DFT results

niobium carbide (NbC) (space group P-6m2), -0.8% uniaxial strain parallel to [0001]
functional: HSE06 hybrid DFT
computed Eg: 0.0 eV
measured: unstrained NbC (phase not stated): band gap = 0 eV (a metal, no gap)

W3Ta2N5 (space group Amm2), biaxial ε∥ = +1%, (001) plane
functional: r2SCAN meta-GGA
average volume per atom: 11 Å³ per atom

AlZnBa2 (space group Imm2), biaxial ε∥ = -1.5%, (100) plane
functional: N12
remark: doubtful: the k-mesh, or the interpolation on it, may be too coarse
density of states within about 0.2 eV of the Fermi energy: 0.730 states/eV per atom
Fermi velocity averaged over the Fermi surface: 3.687 10⁵ m/s
strain energy: 3.141 meV/atom

GaIn3AsSb3 (space group R3m)
functional: PET-OMat-S (machine-learned potential)
bulk modulus B: 39 GPa

CH6N3O4Re (space group P-1), at a pressure of 6 GPa
functional: r2SCAN+D3(BJ)
longest O–X distance (X = first-shell neighbor): 2.103 angstrom
relative volume change: -15.71 %

WHfN (space group P4/nmm)
functional: BEEF-vdW
ΔEf: -1.1 eV per atom

La3GeN2 (space group I4/mmm)
functional: GGA-PBEsol
density of states within about 0.2 eV of the Fermi energy: 0.670 states/eV per atom

Co2Ag2Cu3 (space group R3m), at 6 GPa
functional: EAM (force field)
average volume per atom: 13 Å³ per atom

Y3Co7Cu2 (space group R-3m)
functional: r2SCAN meta-GGA
average volume per atom: 15 Å³ per atom

BaNbP2 (space group R-3m)
functional: PBEsol+DMFT
largest long-lived d-shell local moment in the paramagnetic state: 0.234 μ_B
largest unscreened (instantaneous) d-shell local moment: 1.728 μ_B
ratio of the quasiparticle effective mass to the band mass: 1.140

AlCdAsTe (space group R3m)
functional: HSE06 hybrid DFT
computed minimum vertical band gap: 0.951 eV

AlPt2Pd4La2 (space group C2/m), +2.4% uniaxial strain parallel to [001]
functional: r2SCAN meta-GGA
a-axis length: 9.846 angstrom
unit-cell parameter b: 5.710 angstrom
lattice parameter c: 6.371 angstrom
crystal density: 10.77 g cm⁻³
mean nearest-neighbour distance: 2.632 angstrom
shortest bond length from Pt to its first coordination sphere: 2.511 angstrom

CuCo9WNb (space group R3m)
functional: GGA-PBEsol
ΔEf: 0.0 eV per atom

HfZn3AlGa2 (space group C2/c)
functional: vdW-DF
computed Eg: 0.0 eV

A15 trivanadium silicide (space group Pm-3n), -1.5% uniaxial strain parallel to [111]
functional: vdW-DF2
average volume per atom: 14 Å³ per atom
measured: unstrained V3Si (Pm-3n): volume = 13.24 Å³/atom (diffraction)

Al4AgPt2Co (space group Pmmm)
functional: MACE-MPA-0 (machine-learned potential)
ΔEf: -0.6 eV per atom